| crystal | symmetry | case | method | remark | highest zone-center phonon [cm-1] | measured |
|---|---|---|---|---|---|---|
| CsIO3 | Pmn21 | - | PBE0-1/3+SOC | without LO-TO splitting | 851 | - |
| BaMgGa3 | I-4m2 | - | HISS | without LO-TO splitting | 232 | - |
| Cu5Sn | C2/m | at the lattice parameters of Pt5Sn | DFT (PBEsol) | without LO-TO splitting | 142 | - |
| Ta3MoW4 | P4/mmm | - | PET-OMAD-S (machine-learned potential) | without LO-TO splitting | 237 | - |
| BaSrBiVO6 | R3 | - | DFT (PBEsol) | without LO-TO splitting | 736 | - |
| cubic perovskite KTaO3 | - | under +2.4% shear between [110] and [001] | DFT (r2SCAN) | without LO-TO splitting | 542 | unstrained KTaO3 (Pm-3m): highest zone-centre phonon = 546 cm⁻¹ (single crystal, 300 K, hyper-Raman scattering) |
| VReP2 | P-3m1 | - | PET-OMat-S (machine-learned potential) | without LO-TO splitting | 437 | - |
| Ba2SrO3 | P-3m1 | - | PET-MAD-S 1.6+D3(BJ) (machine-learned potential) | without LO-TO splitting | 417 | - |